crystal & space group & system & method & result & measured \\
\hline
K$_2$PtBr$_4$ & P4/mmm & (001)-plane biaxial strain: +2% & r²SCAN & cell parameter a 7.555 Å; unit-cell edge length c 4.283 Å; density ρ 4.027 g/cm³; mean nearest-neighbor separation 2.736 Å; distance from potassium to the closest atom in its first coordination shell 3.430 Å; first-shell K bond distance (max.) 3.430 Å & unstrained K2PtBr4 (P4/mmm): a = 7.35, c = 4.326 Å (cell quoted from ICSD 6063) \\
calcite CaCO$_3$ & R$\bar{3}$c & -1.5% [0001] uniaxial strain & PBEsol & cell parameter a 5.027 Å; unit-cell edge length c 16.60 Å; density ρ 2.744 g/cm³; mean nearest-neighbor separation 1.505 Å; distance from oxygen to the closest atom in its first coordination shell 1.294 Å; first-shell O bond distance (max.) 1.294 Å & unstrained CaCO3 (calcite (Iceland spar), R-3c): density 2.7 g/cm³ (290 K); unstrained CaCO3 (calcite, R-3c): a = 4.99, c = 17.062 Å (powder, precipitated at 80 C, no additive, XRD) \\